Computed values

Task: estimate the PBE result for NaSi₂N₃ (Cmc2₁) (-0.8% uniaxial strain along [010]).
Answer: theoretical smallest direct gap 4.464 eV

Task: estimate the PBEsol result for CoTi₂ZrSi₄ (Pmm2).
Answer: density of states within about 0.2 eV of the Fermi level 0.548 states/eV per atom

Q: What does PBEsol give for FeNaO₂ (C2/m) (-1% uniaxial strain along [001])?
A: The lattice constant a is 5.334 Å, the lattice constant b is 2.955 Å, the lattice constant c is 5.530 Å, the density is 4.456 g/cm³, the mean distance to the nearest neighbour is 2.089 Å and the shortest distance from Na to its first shell of neighbours is 2.347 Å.
When unstrained FeNaO2 (phase not stated) is measured, the density is 4.05 g/cm³.

Q: What does PBE give for Mo₃TiN₄ (P6̄m2) (+0.75% biaxial strain in the (0001) plane)?
A: The strain normal to the (0001) plane is -0.413 %.

Q: What does PBEsol give for Li9P2N (R-3m) (+3% biaxial strain in the (10-10) plane) (remark: doubtful)?
A: The mean electronic relative permittivity is 5.739 and the long-wavelength refractive index (mean over directions) is 2.396.

Q: What does PBEsol give for orthorhombic CaCl2 (Pnnm)?
A: The formation energy is -2.47 eV per atom.
Experiment gives it a formation enthalpy of -795.8 kJ/mol (hydrophilite, 298.15 K).

Task: estimate the PBE+D3(BJ) result for V₂Zr₃S₂Se₈ (P3m1).
Answer: volume 21.5 Å³ per atom

Q: What does PET-OMAD-S (machine-learned potential) give for CdZn4S5 (R3m)?
A: The shear modulus (Hill average) is 29.08 GPa, the Young's modulus (Hill average) is 76.79 GPa, the elastic constant C11 is 110.1 GPa, the elastic constant C12 is 53.63 GPa, the elastic constant C13 is 44.22 GPa and the elastic constant C33 is 137.7 GPa.

Q: What does r2SCAN+rVV10 give for SnDyPBr (R3m) (remark: doubtful: it includes the strain energy of another functional's geometry)?
A: The formation energy is -1.22 eV per atom.

Task: estimate the WC result for Ti₂GeO₆ (C2).
Answer: mean electron effective mass 1.77 electron masses

Task: estimate the PBEsol result for fcc Co (remark: doubtful).
Answer: density 9.425 g/cm³
In experiments on Co (Fm-3m), the density is 8.8 g/cm³ (fcc, 298 K).

Task: estimate the HSE06@PBE result for MgSrSe₂ (R3̄m) (+1.5% biaxial strain in the (0001) plane).
Answer: theoretical smallest direct gap 3.096 eV

Q: What does rev-vdW-DF2 give for BAs (P6₃/mmc) (+4.5% uniaxial strain along [11-20])?
A: The energy relative to the unstrained cell is 32.72 meV/atom and the uniaxial stress, positive in tension is 12.34 GPa.

Task: estimate the PBEsol result for GaInScN₃ (Imm2).
Answer: mean electron effective mass 0.21 electron masses

Task: estimate the PBE result for SnZn₂GeO₆ (R3) (remark: doubtful).
Answer: hole mass (harmonic mean over directions) 2.422 m_e

Task: estimate the r²SCAN result for rock-salt LaSe.
Answer: volume 28.4 Å³ per atom
As measured, it has a volume of 27.65 Å³/atom (diffraction).

Q: What does PET-OMAD-S (machine-learned potential) give for Ca2TiNbSe6 (P-3m1) (remark: without LO-TO splitting)?
A: The highest zone-center phonon frequency is 298 cm⁻¹.

Q: What does rev-vdW-DF2 give for β-SnS (Cmcm) (-1.6% uniaxial strain along [001]) (remark: without LO-TO splitting)?
A: The highest zone-center phonon frequency is 233 cm⁻¹.

Task: estimate the GFN1-xTB (tight binding) result for SnSi₃C₂Ge₂ (Cm).
Answer: density of states within about 0.2 eV of the Fermi level 0.033 states/eV per atom, shear modulus (Hill average) 55.89 GPa, Young's modulus (Hill average) 143.8 GPa, Poisson's ratio (Hill average) 0.286, Vickers hardness (empirical estimate) 8.439 GPa and longitudinal speed of sound in a polycrystal 6.397 km/s

Task: estimate the SCAN result for CuNiIr₂ (I4/mmm).
Answer: density of states within about 0.2 eV of the Fermi level 1.196 states/eV per atom and mean Fermi velocity 3.240 10⁵ m/s

Q: What does LDA give for SrTiO2Se (Pmm2) (remark: doubtful)?
A: The lattice constant a is 3.804 Å and the lattice constant c is 4.562 Å.

Task: estimate the PBE+SOC result for AuAg4In3 (P-6m2).
Answer: theoretical band gap 0.00 eV

Task: estimate the revTPSS result for CuPt-ordered Ga₂AsSb (R3m) (remark: doubtful: it includes the strain energy of another functional's geometry).
Answer: formation energy -0.17 eV per atom

Task: estimate the r²SCAN result for SnPdNiIn (P3m1) (remark: doubtful: it includes the strain energy of another functional's geometry).
Answer: formation energy 0.01 eV per atom